Calculated properties

We ran r²SCAN+U on O₉V₄ in Pnma and found that its mean atomic volume is 11.6 Å³ per atom. Experimentally, O9V4 (Pnma) has a volume of 11.76 Å³/atom (diffraction). When CaGe₂NbO₇ in C2 (absolute temperature 300 K) is calculated with DFT-r2SCAN, the frequency below which phonons contribute 50% of κ_L is 92 cm⁻¹ and the frequency below which phonons contribute 90% of κ_L is 334 cm⁻¹. We ran DFT-r2SCAN on GaReSi in P4/nmm (absolute temperature 600 K) and found that its cubic anharmonicity of the forces at classical thermal amplitudes as a percentage of the harmonic term is 16, its percentage share of four-phonon interactions in the scattering of heat-conducting phonons is 11 and its Wigner coherence term as a percentage of total κ_L is 2. When F₆IrSr in Fm-3m is calculated with DFT-HSE06, the clamped-ion dielectric permittivity ε(∞) is 1.98, the optical index n is 1.41, the birefringence magnitude is 0.000, the below-gap reflectance is 0.029 and the electronic polarizability is 9.63 Å³ per formula unit. When conduction electrons in O₈SeTe₃ in P-1 is calculated with HSE06 + spin-orbit coupling, the S (900 K, doping 1e+18 cm⁻³) is -722 μV/K, the S (900 K, doping 1e+19 cm⁻³) is -524 μV/K, the S (900 K, doping 1e+20 cm⁻³) is -327 μV/K and the S (900 K, doping 1e+21 cm⁻³) is -141 μV/K. We ran r²SCAN+U on Bi₂NiO₆ in Pnnm and found that its 1D u_rms(Bi) at 0 K is 0.027 Å, its 1D u_rms(Ni) at 0 K is 0.039 Å and its 1D u_rms(O) at 0 K is 0.057 Å. We ran r²SCAN+U on MgMnO₄Sn in Imma and found that its maximum phonon frequency is 673 cm⁻¹, its highest zone-centre LO frequency is 673 cm⁻¹, its mean vibrational frequency is 352 cm⁻¹, its Debye temperature from the mean phonon frequency is 676 K, its maximum phonon gap width Δω_max is 0 cm⁻¹ and its vibrational zero-point energy is 65.5 meV per atom. We ran DFT-r2SCAN on CsGa₃ in I-4m2 (absolute temperature 600 K) and found that its median mean free path of heat-carrying phonons is 14 nm, its median velocity of the phonons responsible for heat conduction is 2.0 km/s and its median τ of heat-carrying phonons is 6.3 ps.